First-principles data

Al<sub>2</sub>Si<sub>2</sub>Sr (space group P-3m1)
functional: HSE06 + SOC
intrinsic Seebeck coefficient at 300 K with DOS scattering: -6 μV K⁻¹
intrinsic Seebeck coefficient at 600 K with DOS scattering: -23 μV K⁻¹
intrinsic Seebeck coefficient at 900 K with DOS scattering: -39 μV K⁻¹

B11 TiAg (space group P4/nmm)
functional: DFT-r2SCAN
phonon cutoff energy: 38 meV

Br<sub>2</sub>Ca<sub>3</sub>O<sub>4</sub>Si (space group P-1)
functional: DFT-r2SCAN
remark: without LO-TO splitting
highest-frequency Γ mode without LO–TO splitting: 960 1/cm

zinc-blende BeSe
functional: DFT-HSE06
optical permittivity ε<sub>opt</sub>: 5.57
index of refraction: 2.36
n<sub>max</sub> − n<sub>min</sub>: 0.000
below-gap reflectance: 0.164
electronic polarizability: 4.96 Å³ per formula unit
expt.: electronic permittivity = 6.1